Compound	Symmetry	System	Theory	Remark	Result	experiment
tetragonal Al10Cu4Ru	I4/mmm, no. 139	neutral interstitial C, 30-atom cell	BEEF-vdW	-	near-Fermi-level density of states (DOS, window half-width ≈ 0.4 eV) 0.294 states/eV per atom	-
SrAg4	I4/mmm	neutral Ag vacancy (8-fold site), 25-atom cell	WC	-	near-Fermi-level density of states (DOS, window half-width ≈ 0.4 eV) 0.348 states/eV per atom	-
rhombohedral Ga4Mn3 (0001) surface	R-3m, no. 166	13.0 Å film	DFT-PBEsol	-	calculated VBM–CBM gap 0.0 eV	-
trigonal AgCo3Cu2	P3m1, no. 156	-	PET-OMat-S (machine-learned potential)	-	ΔE_f 0.2 eV atom⁻¹	-
monoclinic InMg7	C2/m, no. 12	neutral In-on-Mg antisite defect (next to 12 Mg), 32-atom cell, In-rich	r²SCAN+SOC	doubtful: it includes the strain energy of another functional's geometry	formation energy -0.5 eV	-
In2PdSc	-	thin film exposing the (001) face, about 11 Å thick (on the ordered crystal's own axes), with Mg for the outermost In	DFT-PBEsol	-	⟨d_NN⟩ 2.734 Å; thickness d from the bottommost to the topmost atom 10.23 Å; shortest interatomic distance between a substituted site and the remainder of the film 2.656 Å	-
Hf6C5	R-3m	-	r²SCAN+SOC	-	near-Fermi-level density of states (DOS, window half-width ≈ 0.4 eV) 0.402 states/eV per atom	-
CaMg2Ir	Cmcm	Pb substituting for Mg, 1 in 16	optB88-vdW	-	near-Fermi-level density of states (DOS, window half-width ≈ 0.4 eV) 0.463 states/eV per atom	-
tetragonal CuNi2Ti (110) surface	P4/mmm, no. 123	6.4 Å film	vdW-DF3-opt1	-	near-Fermi-level density of states (DOS, window half-width ≈ 0.2 eV) 0.481 states/eV per atom	-
Ti2InN	P63/mmc	Rh substituting for In, 1 in 8	DFT (r2SCAN)	-	near-Fermi-level density of states (DOS, window half-width ≈ 0.4 eV) 0.486 states/eV per atom	-
orthorhombic Al3Hf2Zr2	Cmmm, no. 65	neutral Al-on-Hf antisite defect, 28-atom cell	DFT (LDA)	-	near-Fermi-level density of states (DOS, window half-width ≈ 0.4 eV) 0.630 states/eV per atom	-
tetragonal Au5Co	P4/mmm, no. 123	-	DFT-PBEsol	-	lowest ω_opt(Γ) (< 0 if imaginary) 42.84 1/cm	-
scheelite-type ScVO4	I41/a	-	hybrid DFT (HSE06)	-	calculated widest gap in the density of states around E_F 3.979 eV; calculated occupied-unoccupied gap 3.979 eV	ScVO4 (I41/amd): optical gap = 3.49 eV (77 K, lowest band of the luminescence excitation spectrum)
monoclinic SbSe	C2/m, no. 12	-	rev-vdW-DF2	-	V/N 29 Å³ per atom	-
orthorhombic Co4Fe3MnNi8	Pmm2, no. 25	-	DFT-PBEsol	-	near-Fermi-level density of states (DOS, window half-width ≈ 0.4 eV) 0.963 states/eV per atom; spin polarization around the Fermi energy -23.75 %; maximum local spin moment 3.067 μB	-
YS2	P21/c	(001) surface, 11.6 Å film	DFT (LDA)	doubtful: it includes the strain energy of another functional's geometry	surface formation energy 1.1 J/m²	-